First-principles data

Mg2GeSe4 (I-42m) was studied in GW (G0W0@r²SCAN), where its calculated maximum gap around the Fermi energy equals 3.676 eV and its calculated ε(lowest unoccupied) − ε(highest occupied) equals 3.676 eV. Measurements on Mg2GeSe4 (orthorhombic, Pnma) find a band gap of 2.02 eV (single crystal). Within M06-SX, Pb7HgTe8 (Pmmm) is found to have a calculated maximum gap around the Fermi energy of 0.591 eV and a calculated ε(lowest unoccupied) − ε(highest occupied) of 0.591 eV. Within HSE06 hybrid DFT, SrYCuSe3 (P21/m) is found to have a calculated maximum gap around the Fermi energy of 1.550 eV and a calculated ε(lowest unoccupied) − ε(highest occupied) of 1.550 eV. P substituting for Se in ZnAl2Se4 (I41/amd) (1 in 32) was studied in r2SCAN meta-GGA, where its calculated maximum gap around the Fermi energy equals 1.901 eV and its calculated ε(lowest unoccupied) − ε(highest occupied) equals 0.000 eV. Experiment gives undoped ZnAl2Se4 (I-4) a band gap of 3.52 eV (13 K, optical energy gap). Sulfur-site tellurium (TeS) in Zn4SSe3 (Amm2) (16.7% Te) was studied in MN15, where its calculated maximum gap around the Fermi energy equals 3.737 eV and its calculated ε(lowest unoccupied) − ε(highest occupied) equals 3.737 eV. Within HISS, matlockite-type CaFCl is found to have a calculated maximum gap around the Fermi energy of 8.080 eV and a calculated ε(lowest unoccupied) − ε(highest occupied) of 8.080 eV. Ag substituting for Al in AlN (Fm-3m) (1 in 27) was studied in GAM (remark: doubtful: the moment doesn't fit the electron count, so bands are partly filled on this k-mesh), where its calculated maximum gap around the Fermi energy equals 3.502 eV and its calculated ε(lowest unoccupied) − ε(highest occupied) equals 0.000 eV. Measurements on undoped AlN (2H, P63mc) find a band gap of 6.2 eV (direct). Within HSE06 hybrid DFT, the neutral oxygen vacancy (VO) (site 3 of 3) in Ba2LaRuO6 (P-1) (30-atom cell) (remark: not the ground state; doubtful) is found to have a calculated maximum gap around the Fermi energy of 0.446 eV. Within DSH, copper-site arsenic (AsCu) in CuBS2 (I-42d) (10% As) is found to have a calculated maximum gap around the Fermi energy of 1.675 eV and a calculated ε(lowest unoccupied) − ε(highest occupied) of 1.675 eV. Experimentally, CuBS2 (I-42d) has an optical gap of 3.61 eV (at an unstated temperature, by diffuse reflectance, on a powder). A neutral scandium antisite on the indium site (ScIn) (site 1 of 2) in ScIn2CrS6 (R3) (40-atom cell) was studied in HSE06 hybrid DFT, where its calculated maximum gap around the Fermi energy equals 2.383 eV, its calculated ε(lowest unoccupied) − ε(highest occupied) equals 2.383 eV, its net μ_spin per cell equals 12 μ_B and its maximum atom-resolved spin moment equals 2.962 μ_B. Tantalum-site vanadium in strontium yttrium tantalate (P21/c) (1 in 4) was studied in HSE06 hybrid DFT, where its calculated maximum gap around the Fermi energy equals 3.591 eV and its calculated ε(lowest unoccupied) − ε(highest occupied) equals 3.591 eV. Measurements on undoped Sr2YTaO6 (P21/c) find a band gap of 4.7 eV (powder, diffuse reflectance). Within DD-r²SCANH, monoclinic disilver carbonate is found to have a calculated maximum gap around the Fermi energy of 2.553 eV and a calculated ε(lowest unoccupied) − ε(highest occupied) of 2.553 eV. When it is measured, the optical gap is 2.36 eV (from a Tauc plot for an indirect gap, at an unstated temperature, by diffuse reflectance, on a powder). Within r²SCAN0, TlSe-type InGaTe2 (I4/mcm) is found to have a calculated maximum gap around the Fermi energy of 0.969 eV and a calculated ε(lowest unoccupied) − ε(highest occupied) of 0.969 eV. The neutral silicon self-interstitial (Si_i) in X2-scandium monosilicate (32-atom cell) was studied in GW (G0W0@PBEsol) (remark: doubtful), where its calculated maximum gap around the Fermi energy equals 3.020 eV. Within HSE06 hybrid DFT, sulfur-site antimony (SbS) in Cu2Al2STe3 (C2) (1 in 4) is found to have a calculated maximum gap around the Fermi energy of 1.431 eV and a calculated ε(lowest unoccupied) − ε(highest occupied) of 0.000 eV. Within HSE06 hybrid DFT, germanium-site copper (CuGe) in chalcopyrite cadmium germanium diarsenide (1 in 8) is found to have a calculated maximum gap around the Fermi energy of 0.323 eV and a calculated ε(lowest unoccupied) − ε(highest occupied) of 0.000 eV. In experiments on undoped CdGeAs2 (chalcopyrite, I-42d), the band gap is 0.53 eV (298 K). Within r2SCAN meta-GGA, germanium-site arsenic (AsGe) (next to 1 Ge and 3 Si) in SiGe (P21/m) (25% As) is found to have a calculated maximum gap around the Fermi energy of 0.351 eV and a calculated ε(lowest unoccupied) − ε(highest occupied) of 0.000 eV. Measurements on Si0.5Ge0.5 (alloy, amorphous) find an optical gap of 1.43 eV (film, hydrogenated a-Si,Ge:H, about 50 at.% Ge, magnetron sputtered, Tauc plot). Within HSE06 hybrid DFT, MgZn3Se4 (I-42m) is found to have a calculated maximum gap around the Fermi energy of 2.620 eV and a calculated ε(lowest unoccupied) − ε(highest occupied) of 2.620 eV. Within evGW0@r²SCAN, Tl3TaS4 (I-43m) is found to have a calculated maximum gap around the Fermi energy of 3.585 eV and a calculated ε(lowest unoccupied) − ε(highest occupied) of 3.585 eV. In experiments on it, the band gap is 2.7 eV (optical absorption edge). A 2D form of AgBSe2 was studied in DFT-LDA, where its calculated maximum gap around the Fermi energy equals 1.267 eV and its calculated ε(lowest unoccupied) − ε(highest occupied) equals 1.267 eV. Within LC-ωPBE, the neutral nitrogen vacancy (VN) (next to 1 Ge) in Y6ZnGeN8 (P-42m) (32-atom cell) (remark: doubtful) is found to have a calculated maximum gap around the Fermi energy of 4.987 eV. Within HSE06 hybrid DFT, the neutral silver vacancy (VAg) in ScAgSnS4 (Imma) (28-atom cell) is found to have a calculated maximum gap around the Fermi energy of 0.995 eV and a calculated ε(lowest unoccupied) − ε(highest occupied) of 0.000 eV. The neutral oxygen vacancy (Vac_O) (next to 3 Ti and 1 V) in Ti2VO5 (C2/c) (32-atom cell) was studied in CAM-B3LYP, where its calculated maximum gap around the Fermi energy equals 3.250 eV, its calculated ε(lowest unoccupied) − ε(highest occupied) equals 3.250 eV, its net μ_spin per cell equals 12 μ_B and its maximum atom-resolved spin moment equals 2.230 μ_B. Within r²SCAN+SOC, Y2O2BrI (P4mm) is found to have a calculated maximum gap around the Fermi energy of 3.849 eV and a calculated ε(lowest unoccupied) − ε(highest occupied) of 3.849 eV. Within HSE12, a neutral Cd vacancy (site 2 of 5) in Cd5ZnS4Se2 (Cm) (24-atom cell) is found to have a calculated maximum gap around the Fermi energy of 1.364 eV and a maximum atom-resolved spin moment of 0.400 μ_B. Within PBE0, tin-site niobium (NbSn) in BaHgSnS4 (Ama2) (1 in 4) (remark: doubtful: a hybrid seldom loses a moment, so this one has probably kept a false state from its start) is found to have a calculated maximum gap around the Fermi energy of 1.926 eV, a calculated ε(lowest unoccupied) − ε(highest occupied) of 0.000 eV, a net μ_spin per cell of 0.000 μ_B and a maximum atom-resolved spin moment of 0.000 μ_B. Measurements on undoped BaHgSnS4 (Ama2) find a band gap of 2.77 eV (powder). Within HSE06 hybrid DFT, tin-site indium (InSn) in Zn2SnGeAs4 (I-4) (1 in 5) is found to have a calculated maximum gap around the Fermi energy of 0.808 eV and a calculated ε(lowest unoccupied) − ε(highest occupied) of 0.000 eV. Within r²SCAN0+SOC, rhombohedral BiAlO3 (R3c) (remark: doubtful) is found to have a calculated maximum gap around the Fermi energy of 4.910 eV and a calculated ε(lowest unoccupied) − ε(highest occupied) of 4.910 eV. Within r2SCAN meta-GGA, aluminum-site indium (InAl) in AlB2N3 (P63mc) (25% In) is found to have a calculated maximum gap around the Fermi energy of 0.357 eV and a calculated ε(lowest unoccupied) − ε(highest occupied) of 0.049 eV. Within r²SCAN+D3(BJ), Rb2MoO2S2 (C2/c) is found to have a calculated maximum gap around the Fermi energy of 2.357 eV and a calculated ε(lowest unoccupied) − ε(highest occupied) of 2.357 eV. Within HSE06 hybrid DFT, InGa6P7 (R3) (remark: doubtful: the k-points may have missed a band edge, or a crossing of bands) is found to have a calculated maximum gap around the Fermi energy of 2.317 eV and a calculated ε(lowest unoccupied) − ε(highest occupied) of 2.317 eV. Within HSE06 hybrid DFT, Mg2ZnSn5O8 (Pmm2) is found to have a calculated maximum gap around the Fermi energy of 1.683 eV and a calculated ε(lowest unoccupied) − ε(highest occupied) of 1.683 eV.